First-principles data

formula  space group  case  measured  functional  remark  result
D03 Fe3Ga  -  -  ordered moment 2.5 μB (for Fe)  DFT (PBEsol)  -  density of states N(E) averaged over approximately EF ± 0.2 eV 0.832 states/eV per atom; average Fermi velocity 2.599 10⁵ m/s; spin polarization P close to the Fermi level -39.59 %; largest single-site spin moment (m_max) 2.381 μB
CSi7  Cm, No. 8  +1.5% (001) biaxial strain  -  DFT (PBEsol)  -  atomic volume 17.5 Å³ per atom
RuCo2PtAl4 intermetallic  Cmmm, No. 65  -0.5% (001) biaxial strain  -  SevenNet-0 (machine-learned potential)  -  atomic volume 12.8 Å³ per atom
barium hexafluorogermanate  R-3m, No. 166  +2.4% (0001) biaxial strain  -  DFT (PBE)  -  total energy per atom referenced to zero strain 4.139 meV per atom; mean in-plane normal stress in the tension-positive convention 1.805 GPa
CrTiCN  Pmmm, No. 47  sheared by +1.5% between the [010] and [001] axes  -  DFT (PBE)  -  density of states N(E) averaged over approximately EF ± 0.4 eV 0.211 states/eV per atom; largest single-site spin moment (m_max) 2.242 μB; total energy per atom referenced to zero strain 1.203 meV per atom; shear stress τ 2.722 GPa
Y3CF5  P-62m, No. 189  pressure: 2 GPa  -  DFT (PBEsol)  doubtful  hole eff. mass (directional harmonic avg.) 0.567 m₀
GeSi2  P-3m1, No. 164  -2.4% (0001) biaxial strain  -  GW (G0W0 from PBE)  -  calculated smallest direct gap 1.857 eV
lithium cadmium hydride LiCdH2  P4/mmm, No. 123  pressure: 10 GPa  -  DFT (r2SCAN)  -  density of states N(E) averaged over approximately EF ± 0.2 eV 0.143 states/eV per atom
Cu3Mg2CdAs4  P-42m  -  -  RPBE  -  atomic volume 22.1 Å³ per atom
ordered Ga0.5Al0.5P0.25As0.75  Cm, No. 8  -  -  PBE+D3(BJ)  -  ΔEf -0.40 eV atom⁻¹
YFe3 intermetallic  R-3m, No. 166  -  ordered moment 1.77 μB (polycrystal, for Fe, 2 K, mean over Fe sites)  DFT (PBE)  -  density of states N(E) averaged over approximately EF ± 0.4 eV 1.012 states/eV per atom; spin polarization P close to the Fermi level -18.16 %; largest single-site spin moment (m_max) 2.221 μB
ordered HfSn0.5Si0.5O4  I-4m2, No. 119  +1% (100) biaxial strain  -  DFT (PBE)  doubtful  hole eff. mass (directional harmonic avg.) 1.633 m₀